DFT results

Crystal & Symmetry & Case & experiment & Functional & Result \\
\hline
LiAlSeBr$_2$ & Cc & - & - & DFT-HSE06 & calculated least direct gap 4.60 eV \\
Rb2Sb3 & Fmmm & - & - & r2SCAN+rVV10 & calculated least direct gap 0.24 eV \\
BaCaTi$_2$N$_4$ & P4mm & - & - & DFT-HSE06 & calculated least direct gap 1.98 eV; density 4.66 g/cm³; energy above competing phases 46 meV/atom \\
inverse perovskite LiBaF$_3$ & - & - & optical gap = 10.08 eV (single crystal, VUV absorption edge) & r2SCAN0 & calculated band gap 10.0 eV \\
CaMgV2O4 & R-3m & - & - & DFT-r2SCAN & density 4.54 g/cm³; energy above competing phases 57 meV/atom; cohesive energy 5.69 eV/atom \\
ZrAu2Zn & Fm-3m & - & - & DFT-PBE & shear modulus 22 GPa; Young's modulus 62 GPa \\
Si$_3$I$_3$Br$_4$ & P$\bar{1}$ & - & - & r2SCAN+D4 & density 3.50 g/cm³ \\
calcite-type FeBO$_3$ & - & - & - & r2SCAN+U fit to orders & magnon bandwidth by the fit to orders 43 meV; Curie-Weiss temperature by the fit to orders -460 K; magnon speed by the fit to orders 15.9 km/s; mean-field Néel temperature by the fit to orders 413 K \\
LiCoCl3 & R3c & - & - & r2SCAN+U+rVV10 & magnetic moment 0.0 μB/atom \\
Co$_9$H & Immm & transition: Curie & - & PBE force theorem, mean field & mean-field Curie temperature by the force theorem 1511 K \\
Ca$_3$Al & Cmcm & - & Ca3Al (amorphous): density = 1.8 g/cm³ & DFT-PBE & density 1.76 g/cm³; cohesive energy 2.39 eV/atom; states at Fermi level 0.96 per eV per atom \\
Er$_3$Si$_5$ & P$\bar{6}$2m & - & - & DFT-r2SCAN & formation energy -0.7 eV/atom \\
K$_3$TaS$_4$ & Pnma & - & - & DD-r2SCANH with spin-orbit coupling & excess of the least direct gap over the band gap by DD-r2SCANH 0.00 eV \\
YbOs$_2$Si$_2$ & I4/mmm & - & - & DFT-r2SCAN & magnetic moment 0.0 μB/atom \\
Na5LiSi2O7 & P1 & - & - & DFT-r2SCAN & volume 12 Å³/atom \\
Cu2SiTe3 & C222 & - & - & DFT-r2SCAN & volume 26 Å³/atom \\